Calculated properties

1. realgar (As4S4) (P2_1/c, monoclinic): HSE06 computed energy band gap 2.26 eV [experiment: band gap 2.4 eV (single crystal, photoconductivity threshold)]
2. Ca3TeO6 (R-3, rhombohedral): r2SCAN+rVV10 ΔEf -2.68 eV per atom
3. Zr3Si (P4_2/n, tetragonal), (101) face: PBEsol work function 3.62 eV
4. B2 ZnY (Pm-3m, cubic), (110) face: RPBE OH adsorption energy (RPBE) -2.12 eV, chlorine adsorption energy calculated with the RPBE functional -2.55 eV, RPBE adsorption energy of Cl relative to that of OH -0.431 eV
5. Cu3Sc (Pm-3m, cubic), (100) face: the study of adsorption in HSE06+D4 (starting from r2SCAN's structures) energy of adsorption of sulfur from D4-corrected HSE06 -3.32 eV
6. In8Ir(PF6)7F6 (P-1): r2SCAN bulk modulus K 14 GPa
7. Bi2TeS2 (Pnma): r2SCAN+rVV10 volume per atom 29.9 Å3/atom
8. ZnCd15Mg8S24 (P1, triclinic): r2SCANh volume per atom 24.1 Å3/atom